DFT results

| formula | symmetry | system | theory | result | measured |
|---|---|---|---|---|---|
| NaCuSe | Cmme | ε_biax = -2% in the (001) plane | GGA-PBEsol | theoretical E_g (direct) 1.926 eV | - |
| Ta3NbO10 | Cm | at 4 GPa | GLLB-SC | theoretical E_g (direct) 4.197 eV | - |
| Be2Mg3Se2Te3 | R3m | ε_biax = -1% in the (0001) plane | HSE | theoretical E_g (direct) 2.192 eV; harmonic average of the effective mass of holes over crystal directions 0.465 m0; strain energy per atom 1.309 meV per atom; average in-plane stress (tensile positive) -0.914 GPa | - |
| C12H12N2Te2 | P-1 | - | rVV10 | theoretical E_g (direct) 1.122 eV | - |
| C6H4BrNO3 | P21/c | at p = 1 GPa | rVV10 | theoretical E_g (direct) 1.335 eV | - |
| InGa3Al2N6 | C222 | ε_biax = -3% in the (001) plane | Hartree-Fock | theoretical E_g (direct) 10.62 eV | - |
| SiO2 | I41/amd | - | HSE | theoretical E_g (direct) 7.478 eV | SiO2 (P42/mnm): optical gap 8.75 eV (single crystal, 290 K, optical absorption threshold) |
| TiSn3S8 | R-3m | (11-20) biaxial strain, ε_∥ = +2%, ε_⊥ = 0 | PBEsol0 | theoretical E_g (direct) 2.079 eV | - |